Computed values

According to GGA-PBE, NbTiO₄ (Cmmm, orthorhombic) has a density of states within about 0.2 eV of the Fermi level of 0.558 states/eV per atom.

According to MACE-MPA-0+D3(BJ) (machine-learned potential), MoSSe (P6₃mc, hexagonal) (remark: without LO-TO splitting) has a highest zone-center phonon of 433 cm-1. When MoSSe (Janus 2H-type monolayer, P3m1) is measured, the highest zone-centre phonon is 444 cm⁻¹ (monolayer, 10 K, Raman).

According to PBE+U, Nb₂CrO₆ (P4₂/mnm, tetragonal) has a formation energy of -2.81 eV/atom.

According to PBE+D3(BJ), 2H-SnS2 (P-3m1) (+1.2% biaxial strain in the (0001) plane) has a volume of 22.8 Å³/atom.

According to HSE06@PBE, Al₅BN₆ (R3, rhombohedral) (+2.4% strain along [0001], no Poisson relaxation) has a calculated smallest direct gap of 5.620 eV.

According to PET-MAD-S 1.6 (machine-learned potential), WReO6 (P4/mmm) (at 3 GPa) has a volume of 13.2 Å³/atom.

At the r²SCAN level, Ga₂AsBi (P4̄m2, tetragonal) (-1.5% (110) biaxial strain) shows a volume of 26.7 Å³/atom.

At the revTPSS level, a sheet of Hf2Se3S (+1.6% uniaxial strain along a shortest lattice vector) shows an electron effective mass of 0.33 m_e.

According to WC, ordered MoS₁.₇₅Se₀.₂₅ (Cm, monoclinic) has a hole mass (harmonic mean over directions) of 0.746 m_e.

At the GGA-PBE level, CsSb₂Se₆ (Fd3̄m, cubic) (under an applied pressure of 4.5 GPa) shows a volume of 31.0 Å³/atom.

According to DFT-LDA, cubic perovskite strontium tin oxide (remark: doubtful) has a hole mass (harmonic mean over directions) of 1.112 m_e.

According to GGA-PBEsol, ordered PtGe₀.₅Si₀.₅ (P2₁/m, monoclinic) has a volume of 15.6 Å³/atom.

According to GGA-PBEsol, WMoO6 (Cmm2) (-1.5% uniaxial strain along [001]) has a volume of 13.9 Å³/atom.

At the PBEsol+D3 level, CdMg3O4 (P3m1) (+3.6% shear strain between [0001] and [11-20]) shows an electron effective mass of 0.30 m_e.

According to LDA (VWN), TiReS4 (P-6m2) (at 6 GPa) has a density of states within about 0.2 eV of the Fermi level of 0.758 states/eV per atom.

According to PET-OMAD-S (machine-learned potential), a sheet of Bi4S3Te3 (+2% uniaxial strain in its plane, at right angles to a shortest lattice vector) has an energy relative to the unstrained cell of 1.679 meV/atom and a uniaxial stress, positive in tension of 0.899 N/m.

At the GGA-PBEsol level, spinel cobalt(II,III) sulfide (+1.5% strain along [001], no Poisson relaxation) shows a mean distance to the nearest neighbour of 2.141 Å, a shortest distance from Co to its first shell of neighbours of 2.104 Å and a longest distance from Co to its first shell of neighbours of 2.240 Å.

At the r²SCAN+D3(BJ) level, AlB₄N₃As₂ (Cm, monoclinic) (under an applied pressure of 3 GPa) shows a volume of 12.3 Å³/atom.

According to GGA-PBE, Na2PtO3 (Fddd) (-2% biaxial strain in the (001) plane) has a hole mass (harmonic mean over directions) of 1.947 m_e, an energy relative to the unstrained cell of 6.175 meV/atom and a mean in-plane stress, positive in tension of -4.148 GPa.

According to PBE+D3(BJ), Sn₃S₅Se (P3m1, trigonal) (+2% strain along [112̄0], no Poisson relaxation) has a hole mass (harmonic mean over directions) of 0.555 m_e, an energy relative to the unstrained cell of 3.219 meV/atom and a uniaxial stress, positive in tension of 2.254 GPa.

At the GGA-PBE level, an isolated sheet of moly disulfide shows an ionization potential of 5.92 eV.

According to vdW-DF-cx, CrAuO2 (R-3m) (at 10 GPa) has a magnetic moment of 0.75 μB/atom.

According to rev-vdW-DF2, W3MoTe8 (P-6m2) (-2.4% uniaxial strain along [11-20]) has a lattice constant c of 28.34 Å, a density of 9.215 g/cm³, a mean distance to the nearest neighbour of 2.724 Å, a shortest distance from W to its first shell of neighbours of 2.726 Å, a longest distance from W to its first shell of neighbours of 2.742 Å and a mean transverse strain of 0.449 %.

According to SevenNet-l3i5 (machine-learned potential), BiAlO₃ (R3m, rhombohedral) has a volume of 11.5 Å³/atom.